DFT results

## rock-salt ScN, no spin
r²SCAN results
cell volume per atom: 11 A^3/atom
expt.: ScN (Fm-3m): volume = 11.39 Å³/atom (diffraction)

## monoclinic LiNd$_{2}$BiO$_{6}$ (lithium neodymium bismuth oxide) [P2$_{1}$/c]
r²SCAN results
cell volume per atom: 13 A^3/atom

## AgCoCl4 [P-1]
r2SCAN+rVV10 results
cell volume per atom: 20 A^3/atom

## orthorhombic HfTa$_{4}$VO$_{3}$ (hafnium tantalum vanadium oxide) [Pmmn]
GGA-PBE results
cell volume per atom: 14 A^3/atom

## monoclinic KCr$_{2}$F$_{6}$ (potassium chromium fluoride) [P2$_{1}$/c]
r2SCAN+U results
cell volume per atom: 14 A^3/atom

## KI [P63/mmc], no spin
r²SCAN results
cell volume per atom: 45 A^3/atom
expt.: KI (Fm-3m): volume = 44.09 Å³/atom (diffraction)

## perovskite GdVO$_{3}$
r2SCAN+U results
cell volume per atom: 12 A^3/atom

## TlGaSe2 [I-4m2]
HSEsol results
cell volume per atom: 25 A^3/atom
expt.: TlGaSe2 (I4/mcm): volume = 26.01 Å³/atom (diffraction)

## MnGaIr2O5F3 [Pmn21]
r²SCAN results
cell volume per atom: 11 A^3/atom

## hexagonal LaPt$_{3}$Be$_{2}$ intermetallic [P6/mmm]
r²SCAN results
cell volume per atom: 16 A^3/atom

## CsRbKAs7 [P1]
r²SCAN results
cell volume per atom: 38 A^3/atom

## orthorhombic CsTiBr$_{3}$ (cesium titanium bromide) [Cmcm]
r²SCAN results
cell volume per atom: 33 A^3/atom
expt.: CsTiBr3 (P63/mmc): volume = 32.27 Å³/atom (diffraction)

## GdNiC2 [Amm2]
LDA results
cell volume per atom: 12 A^3/atom

## monoclinic CdPoO$_{3}$ [Cc]
GGA-PBEsol results
cell volume per atom: 15 A^3/atom

## trigonal ZrIr$_{2}$Sn$_{2}$Sb (zirconium iridium tin antimonide) [P3m1]
r²SCAN results
cell volume per atom: 21 A^3/atom

## Ti4Ru [I4/m]
r²SCAN results
cell volume per atom: 16 A^3/atom

## orthorhombic Na$_{2}$TiAs$_{2}$ (sodium titanium arsenide) [Ibam]
GGA-PBE results
cell volume per atom: 26 A^3/atom

## orthorhombic TaWSe$_{4}$ (tantalum tungsten selenide) [Pmma]
r2SCAN+rVV10 results
cell volume per atom: 21 A^3/atom

## trigonal KCu$_{3}$O$_{2}$ (potassium copper oxide) [P$\bar{3}$m1]
HSE06 results
cell volume per atom: 20 A^3/atom

## orthorhombic Ba$_{2}$InBSe$_{5}$ [Pmc2$_{1}$]
r²SCAN results
cell volume per atom: 30 A^3/atom

## tetragonal Sb$_{2}$O$_{3}$ [I4$_{1}$cd]
r2SCAN+rVV10 results
cell volume per atom: 21 A^3/atom
expt.: Sb2O3 (Fd-3m): volume = 17.17 Å³/atom (diffraction)

## Sr3Lu2O2F8 [C2/m]
r²SCAN results
cell volume per atom: 15 A^3/atom

## hexagonal Ti$_{2}$Sn intermetallic [P6$_{3}$/mmc]
GGA-PBE results
cell volume per atom: 18 A^3/atom
expt.: volume = 17.81 Å³/atom (diffraction)

## tetragonal lithium neodymium carbide Li7NdC2 [P4/mmm]
optB88-vdW results
cell volume per atom: 20 A^3/atom